Computed values

AsBIn2P2 [P3m1] by LAK → DOS within ~0.2 eV of EF 0.042 states/eV per atom
AsF6KRb2 [Fm-3m], in the Rb2KInF6 lattice by mBJ → calculated lowest direct bandgap 5.820 eV
Ba3Fe2O9Te [P6_3mc] by r²SCAN → maximum local spin moment 3.970 μB
cubic Br3CsPb by GGA-PBEsol → average electron effective mass 0.19 m_e
Cu, (001) in-plane biaxial strain of -1% by GGA-PBE → mean atomic volume 12 Å^3/atom [measured: unstrained Cu (Fm-3m): volume = 11.49 Å³/atom (180 K, diffraction)]
Bi2Te3-type In2Te3, (0001) in-plane biaxial strain of +2.4% by PBE+D3(BJ) → strain perpendicular to the (0001) plane -2.617 %
Al3Ga2N6Y [P3m1] by HSE03 → calculated E_gap 3.2 eV
Cs2I6Pd [I4/mmm] by GGA-PBEsol (remark: doubtful: the gap is so narrow that the bands may be inverted) → average electron effective mass 0.14 m_e
HILi6S2 [C2] by GGA-PBEsol → a-axis lattice constant 6.621 angstrom, b 5.996 angstrom, unit cell dimension c 8.992 angstrom, D_calc 2.187 g/cc, average nearest-neighbor distance ⟨dNN⟩ 2.191 angstrom, lattice angle β of the conventional cell 96.31 °
As2In4NP [P-42m] by WC (remark: doubtful) → DOS within ~0.2 eV of EF 0.078 states/eV per atom
O3Sb2 [Fdd2], in the Au2O3 lattice by HSE03 → calculated E_gap 1.5 eV [measured: unstrained O3Sb2 (phase not stated): band gap = 4.2 eV]
Ir4Si4Ta2TiZr [Pm] by GGA-PBE → shortest Ti–neighbor distance in the first coordination shell 2.694 angstrom, longest Ti bond length in the first coordination shell 2.973 angstrom
CsCl-type ClTl by PET-MAD-S 1.6 (machine-learned potential) → polycrystalline P-wave velocity 2.384 km s⁻¹, shear sound speed (polycrystalline) 1.239 km s⁻¹, Debye temperature ΘD from the average sound velocity 135.5 K [measured: longitudinal speed of sound = 2.26 km/s (298 K), transverse speed of sound = 1.159 km/s (CsCl type, 298 K, Hill average from single-crystal constants, ultrasonic pulse), Debye temperature = 126 K (cubic, single crystal)]
gamma-CuI [F-43m] by GGA-PBE (remark: without LO-TO splitting) → highest optical phonon frequency at Γ 121 cm⁻¹ [measured: highest zone-centre phonon = 133 cm⁻¹ (single crystal, 80 K, Raman)]
rock-salt ScS [Fm-3m] by r²SCAN → bulk modulus K 107 GPa
LaPPb2S6 [C2/m] by rSCAN (remark: doubtful: it includes the strain energy of another functional's geometry) → formation energy from the elements -0.7 eV per atom
MoRe3S4Te4 [R3m] by GGA-PBEsol → formation energy from the elements -0.5 eV per atom
CdCl2 [P-3m1] by rev-vdW-DF2 → mean atomic volume 25 Å^3/atom [measured: CdCl2 (R-3m): volume = 24.94 Å³/atom (diffraction)]
AlBr3, two-dimensional crystal, in the IrBr3 lattice by HSEsol → valence band maximum below the vacuum level 7.9 eV
NbO4Sc [P-4m2], pressure: 2 GPa by DFT-LDA → harmonic average of the effective mass of holes over crystal directions 1.214 m_e
hexagonal FeTe by PW91 → net magnetization 1.1 μB per atom
GeO4Si [P2], in the SnSiO4 lattice by HSE06@PBE → calculated lowest direct bandgap 6.020 eV
AlCo8Ta3 [R3m], pressure: 10 GPa by PW91 (remark: doubtful: the result may have an error that comes from the set-up or the analysis) → maximum local spin moment 0.003 μB
HgTe [F-43m] by revPBE+D3(BJ) → Hill shear modulus 10.79 GPa, Hill-averaged Young's modulus 29.77 GPa, c11 48.41 GPa, c12 37.38 GPa, c44 16.87 GPa, Poisson's ratio (Voigt–Reuss–Hill average) 0.379 [measured: shear modulus = 14.6 GPa (290 K, Hill average from single-crystal stiffnesses), Young's modulus = 39.4 GPa (290 K, Hill average from single-crystal stiffnesses), C11 = 54.8 GPa (zincblende, 290 K), C12 = 38.1 GPa (zincblende, 290 K), C44 = 20.4 GPa (single crystal, 290 K), Poisson's ratio = 0.344 (isotropic average of measured elastic constants)]